Simulation summary

Compound & Symmetry & Case & Functional & Remark & Result & experimental value \\
\hline
NaCl-type scandium antimonide(0 0 1) surface & - & 11.8 Å slab & PBEsol & - & density of electronic states g(E) within roughly 0.2 eV on either side of the Fermi level 0.186 states/eV per atom & - \\
SnHfS$_{4}$ & C2/m, #12 & nanosheet, 1-layer slab & PBEsol & - & calculated E$_{g}$ (direct) 0.898 eV & - \\
Cd$_{2}$SeS & P4/mmm, #123 & - & PBEsol & doubtful & density of electronic states g(E) within roughly 0.4 eV on either side of the Fermi level 0.113 states/eV per atom & - \\
TiCuO$_{2}$(11$\bar{2}$0) surface & R$\bar{3}$m, #166 & 8.7 Å slab & rev-vdW-DF2 & doubtful: it includes the strain energy of another functional's geometry & surface energy per unit area 1.30 J/m^2 & - \\
Pb$_{6}$SeTe$_{5}$ & P2/m, #10 & Sb$_{\mathrm{Te}}$ defect (site 1 of 3), substitution level 1/10 & PBEsol & - & unit-cell parameter a 7.750 Å; unit-cell parameter b 4.486 Å; c 11.09 Å; mean distance between the dopant and its 6 nearest neighbours 3.142 Å; change in cell volume per atom -1.010 % & - \\
anatase hafnia & I4$_{1}$/amd, #141 & - & PBEsol & - & cell volume per atom 13.8 Å^3/atom & HfO2 (P21/c): volume = 11.53 Å³/atom (diffraction) \\
AgCo$_{2}$Ir & Pmmm, #47 & - & PBEsol & - & calculated energy gap 0.00 eV & - \\
SnPb$_{4}$TeS$_{4}$ & Cm, #8 & - & MACE-MPA-0 (machine-learned potential) & - & cell volume per atom 28.7 Å^3/atom & - \\
AlYScN$_{3}$ & P3m1, #156 & - & PBEsol & doubtful: it includes the strain energy of another functional's geometry & enthalpy of formation -1.67 eV/atom & - \\
W$_{2}$SSe$_{3}$ & P2/m, #10 & nanosheet, 2 ML & PBE+D3(BJ) & - & electron affinity 3.90 eV & - \\
L12 Co$_{3}$Ti(1 1 1) surface & - & 8.2 Å slab & PBEsol & - & surface energy per unit area 2.62 J/m^2 & - \\
MoWS$_{2}$O$_{2}$ & - & nanosheet & PBEsol+U & - & electron affinity 4.37 eV & - \\
AlB2-type yttrium diboride & - & Cl$_{\mathrm{B}}$ defect, doped at 1 in 16, biaxially strained by -1% in the (0001) plane & PBE & - & unit-cell parameter a 3.263 Å; c 3.948 Å; mean distance between the dopant and its 3 nearest neighbours 2.403 Å; change in cell volume per atom 1.906 % & - \\
niobium(1 1 0) surface & - & 14.0 Å slab & PBE & - & mean distance to the closest neighbouring atom 2.806 Å; film thickness (nucleus to nucleus) 11.49 Å; shortest interatomic distance d$_{min}$ 2.785 Å & - \\
NaSnN & P63mc & (11-20) surface, 10.0 Å film & PBEsol & - & surface energy per unit area 0.88 J/m^2 & - \\
HfOs & R-3m & under +2% of biaxial strain in the (111) plane & PBE & - & density of electronic states g(E) within roughly 0.4 eV on either side of the Fermi level 0.163 states/eV per atom & - \\